Calculated properties

zinc-blende gallium nitride (space group F-43m, no. 216), (001) biaxial strain, ε_∥ = +2.4%, ε_⊥ = 0 by PBEsol (remark: without LO-TO splitting) => highest zone-center phonon 498 cm-1 [observed: unstrained GaN (F-43m): highest zone-centre phonon = 552 cm⁻¹]
Cd2Cu2S3Se (space group Cm, no. 8) by PBEsol => mean distance from the Cu site to its 4 nearest neighbours 2.313 Å
W3ReO12 (space group P4/mmm, no. 123) by SevenNet-l3i5 (machine-learned potential) (remark: without LO-TO splitting) => highest zone-center phonon 976 cm-1
Cs5RbF6 (space group P-3m1, no. 164) by HSE06@PBE => calculated smallest direct gap 7.781 eV
Cs2FCl (space group R-3m, no. 166), +1.2% isotropic strain within the (0001) plane by r²SCAN => energy relative to the unstrained cell 0.507 meV/atom, mean in-plane stress, positive in tension 0.269 GPa
MoFe3Ge4 (space group R3, no. 146) by PBEsol (remark: doubtful) => magnetic moment 0.49 μB/atom
TaZrCN (space group R3m, no. 160) by PET-OMat-S (machine-learned potential) => volume 11.8 Å³/atom
NiAl6 (space group Cmcm, no. 63) by PBEsol => density of states within about 0.4 eV of the Fermi level 0.426 states/eV per atom